{"formula": "bcc molybdenum", "case": "P = 1.5 GPa", "expt.": "Mo (Im-3m) at ambient pressure: volume = 15.57 Å³/atom (diffraction)", "xc": "MEAM (force field)", "mean atomic volume [Å3/atom]": 15.5}
{"formula": "YbZrWO6", "sg": "P4mm", "xc": "SevenNet-l3i5 (machine-learned potential)", "mean atomic volume [Å3/atom]": 14.1}
{"formula": "MgZnO2", "sg": "Pm", "xc": "PET-OMat-S (machine-learned potential)", "mean atomic volume [Å3/atom]": 9.9}
{"formula": "orthorhombic Mo3ReS8", "sg": "Imm2", "xc": "GFN1-xTB (tight binding)", "remark": "doubtful: it relaxed to a cell whose proportions differ from the given one's by over 8%", "mean atomic volume [Å3/atom]": 17.7}
{"formula": "monoclinic Ga3AsP2O12", "sg": "C2", "xc": "r²SCAN", "mean atomic volume [Å3/atom]": 13.2}
{"formula": "rhombohedral Ga4In3P7", "sg": "R3m", "case": "-4.5% equibiaxial strain in (0001)", "xc": "GGA-PBEsol", "mean atomic volume [Å3/atom]": 20.9}
{"formula": "orthorhombic GaInPSb", "sg": "Pmm2", "xc": "SevenNet-l3i5+D3(BJ) (machine-learned potential)", "mean atomic volume [Å3/atom]": 26.9}
{"formula": "trigonal AlGaAsSb", "sg": "P3m1", "case": "+1.6% equibiaxial strain in (0001)", "xc": "LDA", "mean atomic volume [Å3/atom]": 25.7}
{"formula": "SbInS2Te", "sg": "Imm2", "xc": "GGA-PBE", "mean atomic volume [Å3/atom]": 34.5}
{"formula": "orthorhombic HfGe2SiO8", "sg": "Cmmm", "case": "ε_[010] = +1.2%, uniaxial", "xc": "GGA-PBEsol", "mean atomic volume [Å3/atom]": 9.8}
{"formula": "rhombohedral NbScC2", "sg": "R-3m", "case": "+1% equibiaxial strain in (0001)", "xc": "MACE-MPA-0 (machine-learned potential)", "mean atomic volume [Å3/atom]": 12.1}
{"formula": "monoclinic Al3GaN4", "sg": "Cm", "case": "ordered P3m1 structure", "xc": "r²SCAN", "mean atomic volume [Å3/atom]": 10.6}
{"formula": "CaMg2Sb2", "sg": "P-3m1", "expt.": "volume = 28.51 Å³/atom (diffraction)", "xc": "MACE-MPA-0+D3(BJ) (machine-learned potential)", "mean atomic volume [Å3/atom]": 27.5}
{"formula": "trigonal In3NPAs", "sg": "P3m1", "case": "ε_[0001] = -1.5%, uniaxial", "xc": "GGA-PBE", "mean atomic volume [Å3/atom]": 23.6}
{"formula": "olivine-type CdLiPO4", "expt.": "CdLiPO4 (Pna21): volume = 11.54 Å³/atom (diffraction)", "xc": "GGA-PBEsol", "mean atomic volume [Å3/atom]": 11.6}
{"formula": "cubic carbon (C)", "sg": "Fd-3m", "expt.": "volume = 5.67 Å³/atom (323 K, diffraction)", "xc": "PET-OMat-S (machine-learned potential)", "mean atomic volume [Å3/atom]": 5.7}
{"formula": "SeS", "sg": "P2", "case": "at 1.5 GPa", "xc": "PET-OMat-S+D3(BJ) (machine-learned potential)", "mean atomic volume [Å3/atom]": 22.5}
{"formula": "CuAu-ordered InGaSb2", "sg": "P-4m2", "case": "-3% biaxial strain in the (110) plane", "xc": "PBE+D3", "mean atomic volume [Å3/atom]": 31.7}
{"formula": "rhombohedral InKS2", "sg": "R-3m", "expt.": "InKS2 (C2/c): volume = 27.91 Å³/atom (diffraction)", "xc": "GGA-PBE", "mean atomic volume [Å3/atom]": 24.7}
{"formula": "trigonal Si2GeSn", "sg": "P3m1", "case": "-1.5% equibiaxial strain in (0001)", "xc": "GFN1-xTB (tight binding)", "mean atomic volume [Å3/atom]": 24.6}
{"formula": "monoclinic SnHf2SiO8", "sg": "Pm", "xc": "GGA-PBEsol", "mean atomic volume [Å3/atom]": 11.2}
{"formula": "monoclinic Sb3B4N7", "sg": "Cm", "case": "P = 2 GPa", "xc": "r2SCAN+rVV10", "mean atomic volume [Å3/atom]": 11.5}
{"formula": "trigonal zinc silicon nitride (ZnSiN2)", "sg": "P3m1", "xc": "LDA", "mean atomic volume [Å3/atom]": 10.2}
{"formula": "tetragonal TiAl2SrO6", "sg": "P4/mmm", "xc": "GGA-PBE", "mean atomic volume [Å3/atom]": 10.1}
{"formula": "rhombohedral NbZrCN", "sg": "R3m", "case": "ε_[11-20] = +2%, uniaxial", "xc": "GGA-PBEsol", "mean atomic volume [Å3/atom]": 11.6}
{"formula": "tetragonal chromous oxide (CrO)", "sg": "P42/mmc", "case": "+0.8% equibiaxial strain in (001)", "xc": "SCAN", "mean atomic volume [Å3/atom]": 11.6}
{"formula": "tetragonal Ta3SbSe10", "sg": "P4mm", "xc": "MACE-MPA-0 (machine-learned potential)", "mean atomic volume [Å3/atom]": 44.2}
{"formula": "tetragonal SnMgO2", "sg": "P4mm", "xc": "rev-vdW-DF2", "mean atomic volume [Å3/atom]": 17.6}
{"formula": "corundum-type lutetium sesquisulfide", "xc": "GGA-PBEsol", "mean atomic volume [Å3/atom]": 23.1}
{"formula": "tetragonal ZnCa2N2", "sg": "I4/mmm", "expt.": "volume = 16.26 Å³/atom (diffraction)", "xc": "PET-MAD-S 1.6 (machine-learned potential)", "mean atomic volume [Å3/atom]": 15.9}
{"formula": "Si3CO8", "sg": "C2", "case": "+0.75% biaxial strain in the (001) plane", "xc": "GGA-PBEsol", "mean atomic volume [Å3/atom]": 11.9}
{"formula": "trigonal Ta5ZrC6", "sg": "P-3m1", "case": "-2% equibiaxial strain in (0001)", "xc": "PET-OMat-S (machine-learned potential)", "mean atomic volume [Å3/atom]": 11.2}